Computed values

At the GW (G₀W₀@r2SCAN) level, BeMg3Se4 (I-42m) (on the lattice of BeMg3S4) shows a calculated minimum direct band gap of 4.222 eV. At the mBEEF level, CsInBr2 (R-3m) shows a calculated minimum direct band gap of 3.524 eV. At the HSE06 hybrid DFT level, TeO2 (tellurium dioxide) (C2) (remark: doubtful: it relaxed to a cell whose proportions differ from the given one's by over 8%) shows a calculated minimum direct band gap of 4.383 eV. Measurements on TeO2 (alpha-TeO2 (paratellurite), P41212) find a smallest direct gap of 3.79 eV (powder, diffuse reflectance spectroscopy). At the HSE06 hybrid DFT level, Ba4CaTe5 (R-3m) (with the lattice vectors of Ba4SrTe5) shows a calculated minimum direct band gap of 2.857 eV.